Rb2ThMo3O12 (C2/c): theory against experiment

### Volume
| source | value | notes |
|---|---|---|
| r2SCANh | 16.44 Å³/atom | calculated |
| r2SCAN | 16.53 Å³/atom | calculated |
| expt. | 16.41 Å³/atom | 293 K, diffraction |